DFT results

[EAM (force field)] NiCu5 in C2/m, (001) plane strained biaxially by +1%: atomic volume = 11.9 Å^3/atom
[DFT (PBE)] PtNi3Al4 in P4/mmm: atomic volume = 12.8 Å^3/atom
[DFT (PBEsol)] Zr3TiN4 in I4/mmm: atomic volume = 11.3 Å^3/atom
[PET-OMAD-S (machine-learned potential)] Sn7Si5 in P3m1, (0001) plane strained biaxially by -1%: atomic volume = 27.7 Å^3/atom
[PW91] BaSnCO in P3m1: atomic volume = 21.1 Å^3/atom
[DFT (PBE)] L12 Pt3Sn, under 5 GPa: atomic volume = 16.5 Å^3/atom; vs expt.: Pt3Sn (Pm-3m) at ambient pressure: volume = 16.00 Å³/atom (diffraction)
[DFT-LDA] 1T-SnSe2, under 4 GPa: atomic volume = 22.4 Å^3/atom; vs expt.: SnSe2 (P-3m1) at ambient pressure: volume = 25.64 Å³/atom (diffraction)
[PET-OMat-S (machine-learned potential)] BaCuGaH6 in F-43m: atomic volume = 11.9 Å^3/atom
[DFT (PBEsol)] Ga2Al2SnO8 in C2/m, (001) plane strained biaxially by +2%: atomic volume = 11.3 Å^3/atom
[vdW-DF2] PdCd3 in Pm-3m, ε_[001] = +3%, uniaxial: atomic volume = 21.2 Å^3/atom
[MACE-MPA-0 (machine-learned potential)] Hf7ZrN8 in P-6m2: atomic volume = 11.7 Å^3/atom
[WC] GaSi2 in P-3m1: atomic volume = 16.0 Å^3/atom
[DFT (PBE)] CoCu3 in Pmmm, (001) plane strained biaxially by +2%: atomic volume = 12.0 Å^3/atom
[PET-OMat-S (machine-learned potential)] AgAuCd2Sb2 in R3m (remark: doubtful: it relaxed to a cell whose proportions differ from the given one's by over 8%): atomic volume = 24.9 Å^3/atom
[SevenNet-l3i5 (machine-learned potential)] CrGe2S3 in Immm, ε_[001] = -2.4%, uniaxial (remark: doubtful: it relaxed to a cell whose proportions differ from the given one's by over 8%): atomic volume = 18.4 Å^3/atom
[MACE-MPA-0 (machine-learned potential)] In4Ga3AlN8 in P3m1, -1% biaxial strain in the (11-20) plane: atomic volume = 13.6 Å^3/atom